First-principles data

Task: estimate the DFT-r2SCAN result for hexagonal delafossite ScCuO2 (at 7.5 GPa).
Answer: lattice constant a 3.157 Å, lattice constant c 11.33 Å, density 4.771 g/cm³, mean distance to the nearest neighbour 1.879 Å, shortest distance from Sc to its first shell of neighbours 2.091 Å and longest distance from Sc to its first shell of neighbours 2.091 Å
Experiment gives ScCuO2 (P63/mmc) at ambient pressure a = 3.218, c = 11.405 Å (250 K, diffraction).

Q: What does DFT-HSE06 give for Ca3GeO [Imma]?
A: The lattice constant a is 6.666 Å, the lattice constant b is 9.429 Å, the lattice constant c is 6.687 Å, the density is 3.301 g/cm³, the mean distance to the nearest neighbour is 2.516 Å and the shortest distance from O to its first shell of neighbours is 2.366 Å.
As measured, it has a = 6.676, b = 9.441, c = 6.676 Å (single crystal, 100 K, single-crystal XRD, on the paper's own axes).

Q: What does DFT-PBEsol give for the rubidium tantalum niobium sulfide Rb2TaNbS6 [Imm2]?
A: The lattice constant a is 7.233 Å, the lattice constant b is 8.520 Å and the lattice constant c is 8.431 Å.

Q: What does DFT-r2SCAN give for Al3PAs2 [Imm2] (at 8 GPa)?
A: The lattice constant a is 3.859 Å, the lattice constant b is 11.57 Å, the lattice constant c is 5.450 Å, the density is 3.573 g/cm³, the mean distance to the nearest neighbour is 2.336 Å and the shortest distance from Al to its first shell of neighbours is 2.310 Å.

Task: estimate the DFT-r2SCAN result for AgSnBi [F-43m].
Answer: lattice constant a 6.904 Å, density 8.792 g/cm³ and mean distance to the nearest neighbour 2.989 Å

Task: estimate the DFT-r2SCAN result for wurtzite BeTe [P63mc].
Answer: lattice constant a 3.989 Å, lattice constant c 6.590 Å, density 4.996 g/cm³, mean distance to the nearest neighbour 2.449 Å and mean distance from Te to its 4 nearest neighbours 2.452 Å
As measured, BeTe (F-43m) has a density of 5.09 g/cm³.

Task: estimate the DFT-HSE06 result for AcScTeO6 [P312] (+1% uniaxial strain along [0001]).
Answer: lattice constant a 5.348 Å, lattice constant c 5.357 Å, density 6.202 g/cm³, mean distance to the nearest neighbour 2.012 Å, shortest distance from Ac to its first shell of neighbours 2.550 Å and longest distance from Ac to its first shell of neighbours 2.550 Å

Q: What does DFT-r2SCAN give for intermetallic Mg5Ni [P4/mmm]?
A: The lattice constant a is 3.134 Å, the lattice constant c is 11.84 Å, the density is 2.575 g/cm³ and the mean distance to the nearest neighbour is 2.889 Å.

Task: estimate the rVV10 result for Sn2TaSe4Te2 [C2/m].
Answer: lattice constant a 14.04 Å, lattice constant b 3.820 Å, lattice constant c 9.635 Å, density 6.442 g/cm³, mean distance to the nearest neighbour 2.727 Å and β of the conventional cell 99.28 °

Task: estimate the DFT-HSE06 result for CaMg5As4 [P-3m1].
Answer: lattice constant a 4.310 Å, lattice constant c 13.84 Å, density 3.440 g/cm³, mean distance to the nearest neighbour 2.699 Å, shortest distance from Ca to its first shell of neighbours 3.069 Å and longest distance from Ca to its first shell of neighbours 3.069 Å

Task: estimate the DFT-r2SCAN result for AlBN2 [Pmn21] (-0.5% (001) biaxial strain).
Answer: lattice constant a 2.816 Å, lattice constant b 4.992 Å, lattice constant c 4.532 Å, density 3.431 g/cm³, mean distance to the nearest neighbour 1.633 Å and shortest distance from N to its first shell of neighbours 1.541 Å

Task: estimate the DFT-r2SCAN result for Sr2Mn2OSe2F2 [I4/mmm] (at 12 GPa).
Answer: lattice constant a 4.096 Å, density 5.816 g/cm³, mean distance to the nearest neighbour 2.358 Å and mean distance from the Mn site to its 2 nearest neighbours 2.048 Å

Q: What does DFT-r2SCAN give for the yttrium scandium oxide YScO4 [Cm] (+2% (010) biaxial strain)?
A: The lattice constant a is 6.821 Å, the lattice constant b is 3.483 Å, the lattice constant c is 6.064 Å, the density is 4.587 g/cm³, the mean distance to the nearest neighbour is 1.938 Å and the shortest distance from Y to its first shell of neighbours is 2.223 Å.

Q: What does DFT-r2SCAN give for intermetallic Mo3Pt2Cu3 [P-4m2]?
A: The lattice constant a is 3.888 Å, the lattice constant c is 7.454 Å, the density is 12.80 g/cm³ and the mean distance to the nearest neighbour is 2.680 Å.

Task: estimate the DFT-r2SCAN result for Mg4RhCu [I422].
Answer: lattice constant a 6.313 Å, lattice constant c 5.398 Å, density 4.070 g/cm³, mean distance to the nearest neighbour 2.691 Å, shortest distance from Mg to its first shell of neighbours 2.691 Å and longest distance from Mg to its first shell of neighbours 3.493 Å

Q: What does DFT-r2SCAN give for intermetallic RuZn6 [Fm-3m]?
A: The lattice constant a is 7.469 Å, the density is 7.864 g/cm³ and the mean distance to the nearest neighbour is 2.641 Å.

Q: What does r2SCAN+rVV10 give for 2H-tungsten ditelluride?
A: The lattice constant a is 3.539 Å, the lattice constant c is 14.21 Å, the density is 9.460 g/cm³, the mean distance to the nearest neighbour is 2.723 Å and the mean distance from Te to its 3 nearest neighbours is 2.723 Å.
In the lab, WTe2 (Pmn21) shows a density of 9.4 g/cm³.

Task: estimate the DFT-r2SCAN result for ordered Cd0.75Zn0.25S [R3m].
Answer: lattice constant a 4.059 Å, lattice constant c 40.17 Å, density 4.615 g/cm³ and mean distance to the nearest neighbour 2.463 Å

Q: What does DFT-r2SCAN give for the strontium nickel germanide SrNi2Ge2 [I4/mmm]?
A: The lattice constant a is 4.143 Å, the lattice constant c is 10.39 Å, the density is 6.524 g/cm³ and the mean distance to the nearest neighbour is 2.539 Å.
Experimentally, it has a = 4.17, c = 10.25 Å.

Q: What does DFT-r2SCAN give for ordered Sc0.25Al0.75N [Amm2] (at 4 GPa)?
A: The lattice constant a is 3.152 Å, the lattice constant b is 6.348 Å, the lattice constant c is 8.950 Å, the density is 3.374 g/cm³, the mean distance to the nearest neighbour is 1.903 Å and the shortest distance from N to its first shell of neighbours is 1.859 Å.

Task: estimate the DFT-r2SCAN result for InGaAl2P4 [I-4].
Answer: lattice constant a 5.573 Å, lattice constant c 11.15 Å, density 3.475 g/cm³ and mean distance to the nearest neighbour 2.390 Å

Q: What does DFT-r2SCAN give for C54-titanium disilicide (-2.4% (001) biaxial strain)?
A: The lattice constant a is 4.662 Å, the lattice constant b is 8.028 Å, the lattice constant c is 8.578 Å, the density is 4.305 g/cm³, the mean distance to the nearest neighbour is 2.522 Å and the shortest distance from Ti to its first shell of neighbours is 2.541 Å.
Experiment gives TiSi2 (Fddd) a = 4.8, b = 8.27, c = 8.55 Å (quoted from Rosenkranz and Frommeyer, on the paper's own axes). Experiment gives unstrained TiSi2 (orthorhombic, Fddd) a density of 4150 kg/m³.

Task: estimate the DFT-r2SCAN result for lutetium pyrosilicate [C2/m] (+3% (100) biaxial strain).
Answer: lattice constant a 6.627 Å, lattice constant b 9.096 Å, lattice constant c 4.869 Å, density 6.028 g/cm³, mean distance to the nearest neighbour 1.744 Å and shortest distance from Si to its first shell of neighbours 1.626 Å
In experiments on Lu2Si2O7 (C2/m), a = 6.762, b = 8.835, c = 4.711 Å (293 K, X-ray diffraction, on the paper's own axes). In experiments on unstrained Lu2Si2O7 (type C (monoclinic), C2/m), the density is 6.1 g/cm³ (powder, X-ray density).

Task: estimate the DFT-r2SCAN result for Cu2In2S3Te [C2].
Answer: lattice constant a 12.78 Å, lattice constant b 5.714 Å, lattice constant c 5.679 Å, density 5.184 g/cm³, mean distance to the nearest neighbour 2.394 Å and β of the conventional cell 116.2 °